Calculated properties

| formula | symmetry | system | experiment | method | remark | result |
|---|---|---|---|---|---|---|
| L10 NiFe | P4/mmm | at 9 GPa | NiFe (alloy, Fm-3m) at ambient pressure: ordered moment 2.6 μB (for Fe, neutron diffuse scattering) | DFT (r2SCAN) | - | electronic DOS in a window of about ±0.2 eV centered on the Fermi energy 0.554 states/eV per atom; Fermi velocity averaged over the Fermi surface 5.541 10⁵ m/s; spin polarization near EF -54.44 %; maximum site-projected spin moment 2.857 μB |
| LuTaO4 | P-4m2 | - | - | DFT (PBE) | - | E_form -3.07 eV atom⁻¹ |
| Mg2SnCdS4 | P4/mmm | - | - | MACE-MPA-0 (machine-learned potential) | - | volume 20.8 Å^3/atom |
| HfW2Mo3N6 | P-3m1 | +1.5% (11-20) biaxial strain | - | DFT (PBEsol) | - | perpendicular strain ε⊥ along the (11-20) normal -1.039 % |
| MnSO4 | Cmcm | +1.6% uniaxial strain along [010] | - | DFT (PBE) | - | net magnetic moment μ 0.83 μB/atom |
| Sc5InN6 | P2/m | - | - | DFT (PBE) | doubtful | static dielectric constant κ 56.6 |
| VAsBr | Cmmm | - | - | DFT (r2SCAN) | - | net magnetic moment μ 0.09 μB/atom |
| YSc2InN4 | I-4m2 | under biaxial strain of +2% in the (001) plane, other dimensions fixed | - | DFT (PBE) | - | calculated smallest direct gap 0.800 eV |
| Rb2NiV2O7 | P2_12_12 | - | - | PBE+U | - | maximum site-projected spin moment 1.790 μB |
| TiRuPt2Si8 | Cmmm | external pressure of 12 GPa | - | DFT (PBEsol) | - | volume 14.4 Å^3/atom |
| Ga3P2As | P3m1 | - | - | DFT (r2SCAN) | without LO-TO splitting | highest Γ-point phonon frequency 374 1/cm |
| B-Nb2O5 | - | under uniaxial strain of +0.8% in the [010] direction | unstrained Nb2O5 (orthorhombic, Pbam): band gap 3.5 eV | HSE06+D3(BJ) | - | calculated smallest direct gap 4.197 eV |